- alpha-magnesium, at 2 gigapascals: PBEsol a 3.121 Å, cell parameter along the c axis 5.081 Å, crystallographic density D_x 1.883 g/cc, ⟨d_NN⟩ 3.115 Å, minimum first-shell distance around Mg 3.115 Å, maximum first-shell bond length around magnesium 3.121 Å [experiment: Mg (P63/mmc) at ambient pressure: density = 1.738 g/cm³ (near STP); Mg (hcp, P63/mmc) at ambient pressure: a = 3.209, c = 5.21 Å (298 K)]
- silver subfluoride (Ag2F) [P-3m1], +1% uniaxial strain along [1-100]: PBEsol a 2.963 Å, cell parameter along the c axis 5.730 Å, crystallographic density D_x 9.011 g/cc, ⟨d_NN⟩ 2.454 Å, minimum first-shell distance around F 2.454 Å, maximum first-shell bond length around fluorine 2.457 Å [experiment: unstrained Ag2F (P-3m1): density = 8.57 g/cm³; unstrained Ag2F (trigonal (C6), P-3m1): a = 3.002, c = 5.701 Å]
- MgZnSe₂ [P6₃mc]: PBEsol a 4.084 Å, cell parameter along the c axis 13.44 Å, crystallographic density D_x 4.237 g/cc, ⟨d_NN⟩ 2.474 Å
- cubic boron phosphide, [111] axis strained uniaxially by -3%: PBEsol a 4.483 Å, crystallographic density D_x 3.083 g/cc, ⟨d_NN⟩ 1.916 Å, minimum first-shell distance around B 1.916 Å, maximum first-shell bond length around boron 1.949 Å, mean transverse strain ε_trans 0.316 % [experiment: unstrained BP (F-43m): density = 2.9 g/cm³; unstrained BP (zincblende, F-43m): a = 4.538 Å (298 K)]
- In₃P₂Sb [Imm2]: PBEsol a 4.301 Å, b-axis lattice constant 12.91 Å, cell parameter along the c axis 6.084 Å, crystallographic density D_x 5.190 g/cc, ⟨d_NN⟩ 2.588 Å
- SiGe [P3̄m1], biaxial ε_∥ = +1%, (0001) plane: r2SCAN a 3.946 Å, cell parameter along the c axis 6.442 Å, crystallographic density D_x 3.850 g/cc, ⟨d_NN⟩ 2.407 Å, minimum first-shell distance around Si 2.397 Å, maximum first-shell bond length around silicon 2.417 Å
- CrB-type nickel monoboride, biaxial ε_∥ = -2.4%, (100) plane: PBEsol a 2.977 Å, b-axis lattice constant 7.127 Å, cell parameter along the c axis 2.897 Å, crystallographic density D_x 7.513 g/cc, ⟨d_NN⟩ 1.889 Å, minimum first-shell distance around B 1.752 Å [experiment: NiB (Cmcm): a = 2.925, b = 7.396, c = 2.966 Å (diffraction, on the paper's own axes); unstrained NiB (CrB type, Cmcm): density = 7.13 g/cm³]
- zinc-blende ZnS: PBEsol a 5.359 Å, crystallographic density D_x 4.206 g/cc, ⟨d_NN⟩ 2.320 Å, minimum first-shell distance around Zn 2.320 Å, maximum first-shell bond length around zinc 2.320 Å [experiment: a = 5.409 Å (zincblende, pure end member of linear composition fit), density = 4.1 g/cm³ (zinc blende, average for mineral)]
- LiC [Immm], +1.6% biaxial strain in the (001) plane: PBEsol a 3.629 Å, b-axis lattice constant 4.882 Å, cell parameter along the c axis 5.276 Å, crystallographic density D_x 1.347 g/cc, ⟨d_NN⟩ 1.733 Å, minimum first-shell distance around C 1.261 Å [experiment: LiC (Immm): a = 3.656, b = 4.834, c = 5.442 Å (single crystal, powder X-ray diffraction, on the paper's own axes); unstrained LiC (orthorhombic, Immm): density = 1.3 g/cm³]
- wurtzite zinc oxide, biaxial ε_∥ = -2.4%, (0001) plane: PBEsol a 3.154 Å, cell parameter along the c axis 5.340 Å, crystallographic density D_x 5.875 g/cc, ⟨d_NN⟩ 1.956 Å, minimum first-shell distance around O 1.956 Å, maximum first-shell bond length around oxygen 1.957 Å [experiment: unstrained ZnO (wurtzite, P63mc): a = 3.24, c = 5.2 Å; unstrained ZnO (zincite, P63mc): density = 5.68 g/cm³ (specific gravity)]
- beta-cristobalite silica [I4̄2d], at 4 gigapascals: r2SCAN a 4.628 Å, cell parameter along the c axis 7.285 Å, crystallographic density D_x 2.558 g/cc, ⟨d_NN⟩ 1.611 Å, minimum first-shell distance around O 1.611 Å, maximum first-shell bond length around oxygen 1.611 Å [experiment: SiO2 (amorphous, fused quartz) at ambient pressure: density = 2200 kg/m³ (298 K); SiO2 (β-cristobalite, I-42d) at ambient pressure: a = 5.07, c = 7.17 Å]
- niobium [Im3̄m], at 6 gigapascals: PBEsol a 3.239 Å, crystallographic density D_x 9.081 g/cc, ⟨d_NN⟩ 2.805 Å, minimum first-shell distance around Nb 2.805 Å, maximum first-shell bond length around niobium 2.805 Å, relative volume change -3.008 % [experiment: Nb (Im-3m) at ambient pressure: density = 8.58 g/cm³ (298 K, from structural data); Nb (bcc, Im-3m) at ambient pressure: a = 3.307 Å]
- Sc₂AlN₃ [P3̄m1]: PBEsol a 3.076 Å, cell parameter along the c axis 7.475 Å, crystallographic density D_x 4.309 g/cc, ⟨d_NN⟩ 2.153 Å
- O3-NaRhO2 [R-3m], +1% biaxial strain in the (0001) plane: PBEsol a 3.157 Å, cell parameter along the c axis 15.14 Å, crystallographic density D_x 6.017 g/cc, ⟨d_NN⟩ 2.150 Å, minimum first-shell distance around O 2.070 Å, maximum first-shell bond length around oxygen 2.070 Å [experiment: unstrained NaRhO2 (R-3m): a = 3.097, c = 15.527 Å (diffraction)]
- rock-salt NbC [Fm-3m]: PBEsol a 4.450 Å, crystallographic density D_x 7.909 g/cc, ⟨d_NN⟩ 2.225 Å, minimum first-shell distance around Nb 2.225 Å, maximum first-shell bond length around niobium 2.225 Å [experiment: a = 4.469 Å (NaCl type, 293 K), density = 7.8 g/cm³ (face-centred cubic)]
- Hf₂TaNbC₄ [P4/mmm]: PBEsol a 3.199 Å, cell parameter along the c axis 9.019 Å, crystallographic density D_x 12.21 g/cc, ⟨d_NN⟩ 2.243 Å
- Sn₂GeSi [P4̄m2], biaxial ε_∥ = +3.6%, (001) plane: r2SCAN a 4.448 Å, cell parameter along the c axis 5.878 Å, crystallographic density D_x 4.827 g/cc, ⟨d_NN⟩ 2.659 Å, minimum first-shell distance around Si 2.652 Å, maximum first-shell bond length around silicon 2.652 Å
- zinc telluride [F4̄3m], biaxial ε_∥ = +0.5%, (111) plane: PBEsol a 6.079 Å, crystallographic density D_x 5.707 g/cc, ⟨d_NN⟩ 2.628 Å, minimum first-shell distance around Zn 2.628 Å, maximum first-shell bond length around zinc 2.634 Å, strain along the (111) plane normal -0.292 % [experiment: unstrained ZnTe (zincblende, F-43m): a = 6.102 Å, density = 5.7 g/cm³]
- GaAlP₂ [P3m1]: PBEsol a 3.847 Å, cell parameter along the c axis 6.333 Å, crystallographic density D_x 3.246 g/cc, ⟨d_NN⟩ 2.359 Å, minimum first-shell distance around Ga 2.360 Å, maximum first-shell bond length around gallium 2.365 Å
- delafossite CuGaO2 [R-3m], at 2.5 GPa: PBEsol a 2.954 Å, cell parameter along the c axis 17.11 Å, crystallographic density D_x 6.366 g/cc, ⟨d_NN⟩ 1.875 Å, minimum first-shell distance around O 1.838 Å, maximum first-shell bond length around oxygen 1.984 Å [experiment: CuGaO2 (R-3m) at ambient pressure: density = 6.034 g/cm³ (X-ray); CuGaO2 (delafossite, R-3m) at ambient pressure: a = 2.977, c = 17.171 Å]
- antiperovskite Ca₃NBi: PBEsol a 4.849 Å, crystallographic density D_x 4.998 g/cc, ⟨d_NN⟩ 2.625 Å [experiment: a = 4.888 Å (powder X-ray diffraction)]
- PdGa [P213]: PBEsol a 4.880 Å, crystallographic density D_x 10.07 g/cc, ⟨d_NN⟩ 2.532 Å [experiment: a = 4.88 Å (FeSi type (B20))]
- graphite (carbon) [P6₃/mmc], biaxial ε_∥ = +1%, (0001) plane: rev-vdW-DF2 a 2.493 Å, cell parameter along the c axis 6.632 Å, crystallographic density D_x 2.235 g/cc, ⟨d_NN⟩ 1.439 Å, minimum first-shell distance around C 1.439 Å, maximum first-shell bond length around carbon 1.439 Å [experiment: unstrained C (graphite, P63/mmc): density = 2.22 g/cm³ (true density); unstrained C (hexagonal graphite, P63/mmc): a = 2.463, c = 6.712 Å (x-ray diffraction)]
- InAuPdSn [P3m1]: PBEsol a 4.185 Å, cell parameter along the c axis 5.486 Å, crystallographic density D_x 10.71 g/cc, ⟨d_NN⟩ 2.734 Å
- TiTaAl₂ [I4/mmm]: PBEsol a 3.959 Å, cell parameter along the c axis 8.150 Å, crystallographic density D_x 7.351 g/cc, ⟨d_NN⟩ 2.800 Å
- hexagonal lithium peroxide [P6₃/mmc]: PBEsol a 3.123 Å, cell parameter along the c axis 7.568 Å, crystallographic density D_x 2.383 g/cc, ⟨d_NN⟩ 1.787 Å [experiment: a = 3.142, c = 7.65 Å (experimental geometry quoted from Föppl), density = 2.3 g/cm³]
- KZnSb [P-6m2], +1.5% biaxial strain in the (0001) plane: PBEsol a 4.555 Å, cell parameter along the c axis 5.283 Å, crystallographic density D_x 3.958 g/cc, ⟨d_NN⟩ 2.996 Å, minimum first-shell distance around Sb 2.630 Å, maximum first-shell bond length around antimony 2.630 Å
- MgZnO₂ [P6̄m2], [11̄00] axis strained uniaxially by +2%: PBEsol a 3.514 Å, cell parameter along the c axis 4.264 Å, crystallographic density D_x 4.504 g/cc, ⟨d_NN⟩ 2.012 Å, minimum first-shell distance around Zn 2.013 Å, maximum first-shell bond length around zinc 2.132 Å
- zinc-blende aluminum antimonide, at 8 gigapascals: PBEsol a 5.922 Å, crystallographic density D_x 4.757 g/cc, ⟨d_NN⟩ 2.564 Å, minimum first-shell distance around Al 2.564 Å, maximum first-shell bond length around aluminum 2.564 Å, relative volume change -10.95 % [experiment: AlSb (cubic, F-43m) at ambient pressure: density = 4.26 g/cm³ (298 K); AlSb (zincblende, F-43m) at ambient pressure: a = 6.136 Å (298 K)]
- wurtzite gallium nitride [P6₃mc], biaxial ε_∥ = -2%, (0001) plane: PBEsol a 3.119 Å, cell parameter along the c axis 5.239 Å, crystallographic density D_x 6.300 g/cc, ⟨d_NN⟩ 1.923 Å, minimum first-shell distance around Ga 1.923 Å, maximum first-shell bond length around gallium 1.945 Å [experiment: unstrained GaN (P63mc): density = 6.15 g/cm³ (298 K); unstrained GaN (hexagonal, P63mc): a = 3.18, c = 5.17 Å (300 K)]
- Ti3W3Al2 [R32]: PBEsol a 7.086 Å, cell parameter along the c axis 8.537 Å, crystallographic density D_x 10.05 g/cc, ⟨d_NN⟩ 2.553 Å
- rock-salt NaCl [Fm-3m]: r2SCAN a 5.584 Å, crystallographic density D_x 2.229 g/cc, ⟨d_NN⟩ 2.792 Å, Na–neighbour distance averaged over the 6 closest atoms 2.792 Å [experiment: a = 5.64 Å (cubic), density = 2.17 g/cm³ (halite, from specific gravity)]